Simulation summary

Ni20B6Sn3 (space group Fm-3m, No. 225)
functional: r2SCAN
cell volume per atom: 10.2 Å³/atom
experimental value: volume = 10.26 Å³/atom (diffraction)